{"formula": "thallium iodide", "case": "(110) slab, about 15 Å thick, with potassium in place of the outermost thallium", "xc": "WC", "calculated smallest valence-to-conduction band gap at the same k-point [eV]": 2.148}
{"formula": "pyrolusite (manganese dioxide)", "case": "(001) slab, t_film = 7.2 Å", "xc": "GGA-PBE", "remark": "not the ground state", "specific surface energy [J m-2]": 1.78}
{"formula": "monoclinic InGaSSe", "sg": "Cm, monoclinic", "xc": "rev-vdW-DF2", "direction-averaged hole mass m_h (harmonic mean) [m_0]": 0.221}
{"formula": "orthorhombic PtNiGeSi", "sg": "Pmn2_1, orthorhombic", "case": "Ag atom occupying a Pt lattice site (Ag_Pt), substituted fraction x = 1/8", "xc": "r²SCAN", "D(E) averaged from about 0.4 eV below to about 0.4 eV above E_F [states/eV per atom]": 0.290}
{"formula": "theta-Al2Cu (101) surface", "sg": "I4/mcm, tetragonal", "case": "t_film = 3.8 Å", "xc": "r²SCAN", "mean distance to the closest neighbouring atom [Å]": 2.455, "geometric slab thickness excluding atomic radii [Å]": 2.278, "minimum nearest-neighbour distance [Å]": 2.435}
{"formula": "trigonal Ca2AsCl", "sg": "P3m1, trigonal", "case": "neutral Cl-on-As antisite (Cl_As), (0001) biaxial strain ε = +1.5% (indexed on the ordered crystal's axes), 36 atoms per cell", "xc": "HSEsol", "remark": "doubtful", "calculated width of the largest electronic gap close to E_F [eV]": 1.655, "net magnetic moment of the simulation cell (spin only) [Bohr magnetons]": 0.000}
{"formula": "rhombohedral Cd2HgZn2S5 (11-20) surface", "sg": "R3m, rhombohedral", "case": "t_film = 8.0 Å", "xc": "GGA-PBEsol", "ionization potential (IP) [eV]": 6.01}
{"formula": "tetragonal Cd5S2Se2Te", "sg": "I-4m2, tetragonal", "xc": "Stillinger-Weber (force field)", "minimum optical phonon frequency ω_min at the Γ point (imaginary modes negative) [cm⁻¹]": 52.36}
{"formula": "trigonal Hf2ZrSe6", "sg": "P-31m, trigonal", "case": "nanosheet, thickness 1 layer", "xc": "HSE06@PBE", "ionization potential (IP) [eV]": 5.91}
{"formula": "CuPt-ordered GaAlAs2 (11-20) surface", "case": "t_film = 8.0 Å", "xc": "r2SCAN+rVV10", "conduction band minimum below the vacuum level [eV]": 4.08}
{"formula": "tetragonal HfSF2", "sg": "P4/mmm, tetragonal", "xc": "HSE06@PBE", "calculated width of the largest electronic gap close to E_F [eV]": 2.708, "calculated energy gap between occupied and unoccupied states [eV]": 2.708}
{"formula": "orthorhombic Fe2PtPd (110) surface", "sg": "Pmmm, orthorhombic", "case": "t_film = 8.7 Å", "xc": "GGA-PBEsol", "D(E) averaged from about 0.2 eV below to about 0.2 eV above E_F [states/eV per atom]": 0.903, "spin polarization near the Fermi level [%]": -58.46, "highest spin moment of any atom [Bohr magnetons]": 3.071}
{"formula": "monoclinic Zn3Ta2O8", "sg": "C2/c, monoclinic", "experiment": "band gap 4.5 eV (powder, UV-Vis diffuse reflectance)", "xc": "HSE06@PBE", "calculated width of the largest electronic gap close to E_F [eV]": 5.499, "calculated energy gap between occupied and unoccupied states [eV]": 5.499}
{"formula": "4H-silicon carbide (10-10) surface", "case": "H-terminated 10.7 Å slab", "xc": "PBE0@PBE", "conduction band minimum below the vacuum level [eV]": 1.73}
{"formula": "Ga", "sg": "Cmce", "experiment": "a = 4.523, b = 7.661, c = 4.524 Å (diffraction, on the paper's own axes), density 5.91 g/cm³ (alpha (A11))", "xc": "GGA-PBE", "a-axis lattice constant [Å]": 4.587, "cell parameter along the b axis [Å]": 7.782, "c-axis length [Å]": 4.604, "volumetric mass density [g/cm^3]": 5.636, "mean distance to the closest neighbouring atom [Å]": 2.545, "minimum nearest-neighbour distance [Å]": 2.545}
{"formula": "rhombohedral MgZnO2", "sg": "R-3m, rhombohedral", "case": "Li atom occupying a Zn lattice site (Li_Zn), substituted fraction x = 1/8", "xc": "MS2", "net magnetic moment of the simulation cell (spin only) [Bohr magnetons]": 0.997, "highest spin moment of any atom [Bohr magnetons]": 0.131}